According to r2SCAN, ordered NiGe0.5Si0.5 (space group P2_1, no. 4) (-0.5% biaxial strain in the (001) plane) has a density of states within about 0.2 eV of the Fermi level of 0.336 states/eV per atom, an energy relative to the unstrained cell of 0.316 meV/atom and a mean in-plane stress, positive in tension of -0.833 GPa.

At the RPBE level, InGaN2 (space group P-4m2) (+5.4% shear strain between [110] and [001]) shows an energy relative to the unstrained cell of 12.68 meV/atom and a shear stress of 5.346 GPa.

According to MACE-MPA-0 (machine-learned potential), In2O (space group Pn-3m) has a formation energy of -0.5 eV/atom.

According to PBEsol+U, Li2TiMoO6 (space group R-3, no. 148) has a volume of 10 Å³/atom.

According to EAM (force field), Ni3Pd (space group P-6m2, no. 187) has a lowest optical phonon at the zone centre (negative if imaginary) of 66.94 cm⁻¹.

At the WC level, Ag shows a mean Fermi velocity of 14.17 10⁵ m/s, a Drude plasma energy (mean over directions) of 9.218 eV and a resistivity times mean free path, ρλ (mean over directions) of 8.327 10⁻¹⁶ Ω m². Measurements on it find a plasma energy of 9.1 eV (Drude model parameter).

At the PBEsol level, WTi3O8 (space group C222, no. 21) (-1.5% biaxial strain in the (010) plane) shows a volume of 12 Å³/atom.

According to PBE, InGa7P5As3 (space group Cm, no. 8) (+2% uniaxial strain along [010]) has a volume of 23 Å³/atom.

At the r2SCAN level, LiNiGa2 (space group Fm-3m, no. 225) shows a volume of 12 Å³/atom.

According to GFN1-xTB (tight binding), a two-dimensional crystal of W2MoS6 (+1.2% uniaxial strain along a shortest lattice vector) has an electron effective mass of 0.46 m_e.

According to PET-OMat-S (machine-learned potential), SnSi2Ge3 (space group I-4m2, no. 119) has a volume of 24 Å³/atom.

At the PBE level, Zn3SSeTe (space group P3m1, no. 156) shows a computed band gap of 0.3 eV.

At the PBEsol level, ordered In0.4Ga0.6P (space group R3m, no. 160) shows a lattice constant a of 3.967 Å, a lattice constant c of 48.83 Å, a density of 4.444 g/cm³ and a mean distance to the nearest neighbour of 2.400 Å.

According to PBE, CuAl (space group P-6m2, no. 187) (-0.75% uniaxial strain along [0001]) has a density of states within about 0.2 eV of the Fermi level of 0.246 states/eV per atom, a mean Fermi velocity of 8.654 10⁵ m/s, an energy relative to the unstrained cell of 0.499 meV/atom and a uniaxial stress, positive in tension of -1.549 GPa.

According to LDA, PbSi4C5 (space group R3m, no. 160) has a computed band gap of 0.0 eV.

At the SevenNet-l3i5 (machine-learned potential) level, CsCl-type LiPd (space group Pm-3m) shows a volume of 14 Å³/atom. When LiPd (Pm-3m) is measured, the volume is 13.19 Å³/atom (diffraction).

According to CHGNet 0.3.0 (machine-learned potential), tetragonal ZrO2 (+2.4% biaxial strain in the (001) plane, other dimensions held) has an energy relative to the unstrained cell of 19.50 meV/atom and a mean in-plane stress, positive in tension of 10.59 GPa.

At the PBEsol level, kesterite-type MgCu2SnS4 shows a lattice constant a of 5.430 Å, a lattice constant c of 11.02 Å, a density of 4.072 g/cm³, a mean distance to the nearest neighbour of 2.325 Å, a shortest distance from Sn to its first shell of neighbours of 2.442 Å and a longest distance from Sn to its first shell of neighbours of 2.442 Å.

At the SevenNet-l3i5 (machine-learned potential) level, CsBrF6 (space group R-3) shows a formation energy of -1.6 eV/atom.

According to RPBE, rutile WO2 (space group P4_2/mnm, no. 136) (remark: doubtful) has a density of states within about 0.2 eV of the Fermi level of 0.287 states/eV per atom.

At the rev-vdW-DF2 level, ScBN2 (space group P-62m, no. 189) shows a density of states within about 0.4 eV of the Fermi level of 0.096 states/eV per atom.

At the LDA level, Be5Sc (space group P6/mmm, no. 191) shows a density of states within about 0.2 eV of the Fermi level of 0.283 states/eV per atom.

According to optB88-vdW, SnGeS2Te2 (space group Pm, no. 6) has a density of states within about 0.2 eV of the Fermi level of 0.161 states/eV per atom.

According to vdW-DF-C09, CsCl-type RhMg has a mean Fermi velocity of 6.044 10⁵ m/s.

According to rev-vdW-DF2, Ge2Ga2Te5 (space group P-3m1, no. 164) (+1.6% biaxial strain in the (0001) plane) has a volume of 27 Å³/atom.

At the LDA level, Li2Y (space group Fd-3m, no. 227) shows a density of 2.614 g/cm³, a mean distance to the nearest neighbour of 3.011 Å, a lattice constant a of 8.053 Å and a mean distance from the Y site to its 16 nearest neighbours of 3.376 Å.

According to PET-MAD-S 1.6 (machine-learned potential), AlNbO4 (space group Imm2) (+2% biaxial strain in the (001) plane) has a volume of 17 Å³/atom.

At the HSE06@PBE level, H2ZrTeO6 (space group R-3, no. 148) shows a computed smallest direct gap of 5.048 eV.

At the PBEsol level, Y2ScGaN4 (space group P4mm, no. 99) (on the lattice of Y2ScInN4) shows a hole mass (harmonic mean over directions) of 0.346 m_e.

According to PET-OMat-S (machine-learned potential), alpha-Sn (-1.5% biaxial strain in the (001) plane) has a lowest optical phonon at the zone centre (negative if imaginary) of 180.3 cm⁻¹.

According to PBE, Ru4Ir (space group I4/mmm, no. 139) has a volume of 14 Å³/atom.

At the SevenNet-l3i5 (machine-learned potential) level, BeH2 (space group P3_121, no. 152) shows a formation energy of 0.0 eV/atom. Experimentally, BeH2 (phase not stated) has a formation enthalpy of -19 kJ/mol (298 K).